DFT results

CaNiCuZn [R3m]
functional: r2SCAN meta-GGA
cell volume per atom: 18.2 A^3/atom

Rh1 Ru1 V2 [Amm2]
functional: r2SCAN meta-GGA
cell volume per atom: 13.5 A^3/atom

Ni8BAs2 [C2/m]
functional: r2SCAN meta-GGA
cell volume per atom: 10.8 A^3/atom

Nd[B(OH)₄](SO₄)·2H₂O [P2₁/m]
functional: r2SCAN+rVV10
cell volume per atom: 9.3 A^3/atom

In6 La1 Zr1 [P4/mmm]
functional: r2SCAN meta-GGA
cell volume per atom: 24.6 A^3/atom

F6 Sr1 Zr1 [R-3m]
functional: r2SCAN meta-GGA
cell volume per atom: 14.2 A^3/atom

Br5 Cu1 Mg1 Na2 [Cmc2₁]
functional: r2SCAN+rVV10
cell volume per atom: 24.9 A^3/atom

C₁₃H₉F₄I₂NOS [P2₁]
functional: r2SCAN+rVV10
cell volume per atom: 12.8 A^3/atom

Ba3RhIn [Pm]
functional: r2SCAN meta-GGA
cell volume per atom: 40.4 A^3/atom

Sr2Ag4In5 [Immm]
functional: r2SCAN meta-GGA
cell volume per atom: 24.4 A^3/atom

V5W2Cr2 [P-1]
functional: r2SCAN meta-GGA
cell volume per atom: 13.7 A^3/atom

Ir2 Mg8 Rh1 [Immm]
functional: r2SCAN meta-GGA
cell volume per atom: 17.5 A^3/atom

V2RhPt8 [C2/m]
functional: r2SCAN meta-GGA
cell volume per atom: 14.8 A^3/atom

Cl6 Li1 Re1 [C2/m]
functional: r2SCAN+rVV10
cell volume per atom: 23.8 A^3/atom

Ni3Pt12Al [P4/mmm]
functional: r2SCAN meta-GGA
cell volume per atom: 14.4 A^3/atom

Ca1 In2 S4 [P4₁22]
functional: r2SCAN meta-GGA
cell volume per atom: 24.2 A^3/atom
observed: Ca1 In2 S4 (Fd-3m): volume = 22.33 Å³/atom (diffraction)

Br1 Cl3 Se1 [Cc]
functional: r2SCAN+rVV10
cell volume per atom: 27.3 A^3/atom

Co1 In1 Nb1 Ni1 [F-43m]
functional: r2SCAN meta-GGA
cell volume per atom: 14.6 A^3/atom

PdGe12Si16P3 [P1]
functional: r2SCAN meta-GGA
cell volume per atom: 20.8 A^3/atom

Ru3 Sc2 Sn1 [P-3m1]
functional: r2SCAN meta-GGA
cell volume per atom: 16.2 A^3/atom

CsRb2Ge2Br7 [C2/m]
functional: r2SCAN+rVV10
cell volume per atom: 35.1 A^3/atom

Nb8 Rh1 Sb4 Si2 [I-42m]
functional: r2SCAN meta-GGA
cell volume per atom: 18.1 A^3/atom

Ag2 Au6 Pt1 [C2/m]
functional: r2SCAN meta-GGA
cell volume per atom: 17.1 A^3/atom

Pa5CN4 [Immm]
functional: r2SCAN meta-GGA
cell volume per atom: 15.4 A^3/atom

Ag2 F8 Ta1 [C2/m]
functional: r2SCAN+rVV10
cell volume per atom: 14.3 A^3/atom

As1 Br12 Pu7 [R-3]
functional: r2SCAN+U
cell volume per atom: 36.3 A^3/atom

Hf2 La2 O5 Te2 [I4/mmm]
functional: r2SCAN+rVV10
cell volume per atom: 20.4 A^3/atom

C2 Fe17 Sc2 [C2/m]
functional: r2SCAN meta-GGA
cell volume per atom: 12.4 A^3/atom

Ca1 Cl6 Mg1 Sr1 [P-31c]
functional: r2SCAN+rVV10
cell volume per atom: 26.8 A^3/atom

Ba2 Bi1 Fe1 O5 [Cmc2₁]
functional: r2SCAN+U
cell volume per atom: 17.5 A^3/atom

La8RhAg2 [C2/m]
functional: r2SCAN meta-GGA
cell volume per atom: 30.9 A^3/atom

In3 Ir2 Ni1 Y3 [P-62m]
functional: r2SCAN meta-GGA
cell volume per atom: 20.6 A^3/atom